{"formula": "triclinic AgAlCl₄", "sg": "P1̄", "xc": "PBE+D3(BJ)", "V/N [Å^3/atom]": 22}
{"formula": "monoclinic SnGe₂O₆", "sg": "C2/c", "case": "(001) slab, slab thickness = 5.3 Å", "xc": "r2SCAN meta-GGA", "electron affinity χ [eV]": 5.5}
{"formula": "B27 TiSi", "case": "(100) slab, slab thickness = 6.5 Å", "xc": "GGA-PBEsol", "WF [eV]": 3.0}
{"formula": "orthorhombic Ge₂SSe", "sg": "Pmc2₁", "case": "sheet, 2-layer", "experiment": "Ge2SSe (alloy, Pnma): ionisation energy 5.6 eV (XPS)", "xc": "HSE06@PBE", "remark": "doubtful", "IP [eV]": 4.9}
{"formula": "rhombohedral FePt", "sg": "R3̄m", "experiment": "FePt (L1_0, P4/mmm): saturation moment per atom 1.7 μB (approximate value, magnetometry)", "xc": "GGA-PBEsol", "magnetic moment per atom [μB/atom]": 1.6}
{"formula": "orthorhombic Sn₃GeO₈", "sg": "Immm", "case": "tantalum replacing tin (Ta(Sn)) (site 2 of 2), 1 of 6 replaced", "xc": "GGA-PBEsol", "remark": "doubtful: it includes the strain energy of another functional's geometry", "substitutional energy [eV]": -3.1}
{"formula": "orthorhombic Mg₃InPt₄Zn₄", "sg": "Pmm2", "xc": "GGA-PBEsol", "mean density of states in a window of roughly ±0.4 eV centred on E_F [states/eV per atom]": 0.300, "ΔE_mix vs. Imma MgPtZn and Imma InPtZn [meV/atom]": -18.39}
{"formula": "monoclinic LaYGeO₅", "sg": "Pc", "case": "nitrogen replacing oxygen (N(O)) (site 4 of 10), 1 of 20 replaced", "xc": "SevenNet-0 (machine-learned potential)", "substitutional energy [eV]": 4.8}
{"formula": "trigonal NiCu₂Al₃", "sg": "P3̄m1", "xc": "EAM (force field)", "remark": "without LO-TO splitting", "maximum zone-center phonon frequency (no LO-TO splitting) [1/cm]": 275}
{"formula": "Sb2SeTe2", "sg": "P1", "case": "neutral Te-on-Se antisite (6-fold site), 30-atom cell", "xc": "PBE+D3(BJ)", "calculated energy gap between occupied and unoccupied states [eV]": 0.124}
{"formula": "willemite-II Si₃N₄", "sg": "I4̄3d", "case": "aluminum replacing silicon (Al(Si)), 1 of 12 replaced", "experiment": "undoped Si3N4 (amorphous): band gap 5.0 eV (approximate value)", "xc": "GGA-PBEsol", "calculated widest DOS gap near the Fermi level E_F [eV]": 3.935, "calculated energy gap between occupied and unoccupied states [eV]": 0.000}
{"formula": "BiSbTe3", "case": "neutral Te vacancy (next to 3 Bi and 3 Sb) in a sheet, 35-atom cell", "xc": "HSE06 hybrid DFT", "calculated widest DOS gap near the Fermi level E_F [eV]": 0.887, "calculated energy gap between occupied and unoccupied states [eV]": 0.887}
{"formula": "Pb2SiGeO8", "sg": "Pm", "xc": "r2SCAN+D3(BJ)", "remark": "doubtful: it includes the strain energy of another functional's geometry", "ΔE_mix vs. Pmn21 PbSiO₄ and Pmn21 PbGeO₄ [meV/atom]": 2.192}
{"formula": "rhombohedral TiMoC₂", "sg": "R3̄m", "case": "neutral molybdenum vacancy (V(Mo)), 28-atom simulation cell, with respect to the elemental phases", "xc": "RPBE", "remark": "doubtful: it includes the strain energy of another functional's geometry", "formation energy [eV]": 3.9}
{"formula": "cubic Fe", "sg": "Fm3̄m", "case": "(001) slab, slab thickness = 10.2 Å", "experiment": "Fe (Im-3m): work function 4.67 eV ((001) face)", "xc": "GGA-PBE", "WF [eV]": 4.8}
{"formula": "NaBaP", "sg": "P-62m", "case": "(10-10) surface, 13.6 Å film", "xc": "GGA-PBEsol", "γ_surf [J/m²]": 0.6}
{"formula": "YSc2Al2N5", "sg": "C2/m", "case": "neutral Al vacancy, 30-atom cell, from the pure elements", "xc": "GGA-PBE", "formation energy [eV]": 7.0}
{"formula": "gamma-InSe", "xc": "SevenNet-0+D3(BJ) (machine-learned potential)", "V/N [Å^3/atom]": 30}
{"formula": "2H-AgCoO₂", "case": "(112̄0) slab, slab thickness = 5.8 Å", "xc": "HSEsol", "remark": "doubtful: the step to a band edge, which was taken from another method's bands, may not hold here", "electron affinity χ [eV]": 3.9}
{"formula": "CsCl-type SiRu", "sg": "Pm-3m", "case": "(110) surface, 10.3 Å film", "xc": "revPBE", "mean density of states in a window of roughly ±0.2 eV centred on E_F [states/eV per atom]": 0.349}
{"formula": "rhombohedral Zn₂SSe", "sg": "R3m", "xc": "GGA-PBEsol", "calculated widest DOS gap near the Fermi level E_F [eV]": 1.368, "calculated energy gap between occupied and unoccupied states [eV]": 1.368}
{"formula": "In2GaAsSb2", "sg": "P3m1", "case": "Sn substituting for Sb (next to 1 Ga and 3 In), 1 in 8", "xc": "MACE-MPA-0 (machine-learned potential)", "substitutional energy [eV]": 0.4}
{"formula": "monoclinic Fe₅Co₂Ni₃", "sg": "P2/m", "case": "(110) slab, slab thickness = 4.3 Å", "xc": "EAM (force field)", "γ_surf [J/m²]": 1.7}
{"formula": "WMoO6", "sg": "Pm", "case": "sheet, 2 layers", "xc": "rVV10", "remark": "doubtful", "IP [eV]": 7.8}